DFT results

Crystal, Space group, Case, Theory, Remark, Result, expt.
Ba2MgBi2, Cmc21, -, GGA-PBEsol, -, m_e* 0.09 mₑ, -
BeHg2Zn2Se5, I-4m2, -, HSE03, -, computed E_g 1.2 eV, -
double perovskite La2MgGeO6, -, -, r²SCAN, doubtful: two programs disagree under PBEsol, linear birefringence (e-ray index minus o-ray index) -0.040, -
orthorhombic AlCuAg, No. 40, -, rev-vdW-DF2, -, mean density of states in a window of roughly ±0.2 eV centred on E_F 0.260 states/eV per atom, -
In3As2N, Cmc21, -, r²SCAN, -, mean atomic volume 23 A^3/atom, -
Al3PAs2, I-4m2, at 3 GPa, PBEsol+D3(BJ), -, mean atomic volume 21 A^3/atom, -
Pb6Se4S, C2, -, GGA-PBEsol, -, ΔH_f -0.4 eV/atom, -
cubic SnAgLi2, No. 216, -, r²SCAN, -, length of lattice vector a 6.545 Å; mass per unit volume 5.697 g/cm^3; mean distance to the closest neighbouring atom 2.834 Å, a = 6.552 Å (Li2EX series)